Computed values

Within MACE-MPA-0 (machine-learned potential), MnPt2Ni5 (Cmmm) is found to have a bulk modulus of 199 GPa.
Within rev-vdW-DF2, O4Os (I-42m, tetragonal) (remark: doubtful) is found to have a hole mass (harmonic mean over directions) of 4.596 m_e.
Within HSE06@PBE, Cd6S2Se3Te (Pm) (+1.6% uniaxial strain along [001]) is found to have a calculated band gap of 1.01 eV.
HfMoN6Zr4 (Pm, monoclinic) (-1.2% uniaxial strain along [001]) was studied in r2SCAN, where its volume equals 11.6 Å³ per atom.
Within HSE06, Cd2GeSe4 (I-4, tetragonal) is found to have a calculated smallest direct gap of 1.926 eV.
GaLaRh (P-62m, hexagonal) was studied in OFR2, where its calculated band gap equals 0.00 eV.
Co3GeSi (Cmcm) (-2.4% biaxial strain in the (001) plane, other dimensions held) was studied in PET-OMat-S (machine-learned potential), where its energy relative to the unstrained cell equals 18.43 meV/atom and its mean in-plane stress, positive in tension equals -10.88 GPa.
Within AM05, BaTiPb2O6 (P4mm) (remark: doubtful: it includes the strain energy of another functional's geometry) is found to have an energy of formation of -2.03 eV per atom.
Within PET-MAD-S 1.6 (machine-learned potential), Ag2BeSnTe4 (Ama2, orthorhombic) is found to have a volume of 30.7 Å³ per atom.
Within r2SCAN, BW2 (I4/mcm, tetragonal) (+5.4% shear strain between [001] and [100]) is found to have a mean distance to the nearest neighbour of 2.337 Å, a shortest distance from B to its first shell of neighbours of 2.337 Å and a longest distance from B to its first shell of neighbours of 2.432 Å.
Within HISS, Mo5Nb2W5 (P2/c, monoclinic) (+1% biaxial strain in the (001) plane) is found to have a volume of 16.1 Å³ per atom.
GaMg2Zr (I4/mmm, tetragonal) (on the lattice of ZrGaAl2) was studied in MS1, where its calculated band gap equals 0.00 eV.
AsGa2In4P5 (P3m1, trigonal) (+4.5% uniaxial strain along [1-100]) was studied in HSE06, where its volume equals 24.9 Å³ per atom.
Cu2HfMnS4 (Fmm2, orthorhombic) was studied in r2SCAN, where its energy of formation equals -1.01 eV per atom.
PtS10Ti4 (C2/m, monoclinic) (+1% biaxial strain in the (001) plane) was studied in rev-vdW-DF2 (remark: doubtful: the gap is so narrow that the bands may be crossed or inverted), where its calculated smallest direct gap equals 0.238 eV.
Pb4SSe2Te (P4/mmm) was studied in r2SCAN, where its bulk modulus equals 49 GPa.
coesite (O2Si) (-1.6% biaxial strain in the (010) plane) was studied in PET-MAD-S 1.6 (machine-learned potential), where its energy relative to the unstrained cell equals 4.269 meV/atom and its mean in-plane stress, positive in tension equals -3.782 GPa.
Within SevenNet-0 (machine-learned potential), Ba2N5Zr2 (P4/mmm, tetragonal) is found to have a bulk modulus of 97 GPa.
Cl4Cu2Mg (Aem2, orthorhombic) (at 2 GPa) was studied in r2SCAN0, where its calculated band gap equals 3.97 eV.
As measured, Ca2CuFeO3Se (P-42m) has an ordered moment of 4.02 μB (for Fe, 8 K, neutron powder diffraction). Ca2CuFeO3Se (P4/nmm) was studied in optPBE-vdW, where its density of states within about 0.4 eV of the Fermi level equals 0.402 states/eV per atom, its spin polarisation near the Fermi level equals -59.80 % and its largest spin moment on one atom equals 3.348 μB.
Within PBEsol, InNTi2 (R3m, rhombohedral) (-4.5% biaxial strain in the (11-20) plane) is found to have a volume of 13.3 Å³ per atom.
Within LAK, Cd2Mg3Pd4 (P-3m1, trigonal) is found to have a density of states within about 0.2 eV of the Fermi level of 0.327 states/eV per atom.
AsMg2P3Pb2 (C2, monoclinic) was studied in PET-MAD-S 1.6 (machine-learned potential), where its volume equals 27.2 Å³ per atom.
Cl6KNiRh (P312, trigonal) was studied in PBEsol+DMFT, where its largest lasting moment of a d shell in the paramagnet equals 1.861 μB and its largest instantaneous moment of a d shell equals 1.900 μB.
CSe2 (Cmce, orthorhombic) (at 2 GPa) was studied in r2SCAN+D3(BJ), where its calculated band gap equals 1.62 eV.
Within MACE-MPA-0 (machine-learned potential), BiO2 (I41/amd, tetragonal) is found to have an energy relative to the rutile structure of 13.14 meV/atom.
Within r2SCAN, Al6Cu3Ir (P3m1, trigonal) is found to have a volume of 14.9 Å³ per atom.
Within PET-OMat-S (machine-learned potential), AsLaSbZn2 (P4/nmm, tetragonal) (remark: without LO-TO splitting) is found to have a top optical phonon of 188 cm⁻¹.
AgAlCo2Cu4 (Pmm2, orthorhombic) was studied in PBEsol, where its energy of formation equals 0.06 eV per atom.
O6Pb2RuTa (P4/mmm, tetragonal) (-2% biaxial strain in the (110) plane) was studied in r2SCAN, where its density of states within about 0.2 eV of the Fermi level equals 0.218 states/eV per atom, its spin polarisation near the Fermi level equals -92.20 %, its largest spin moment on one atom equals 0.774 μB, its energy relative to the unstrained cell equals 10.40 meV/atom and its mean in-plane stress, positive in tension equals -6.419 GPa.
CoGa6La (P4/mmm, tetragonal) was studied in r2SCAN, where its volume equals 17.9 Å³ per atom.
Within HSEsol, B6LaY2 (R-3m, rhombohedral) (+3% biaxial strain in the (0001) plane, other dimensions held) is found to have a calculated band gap of 0.00 eV.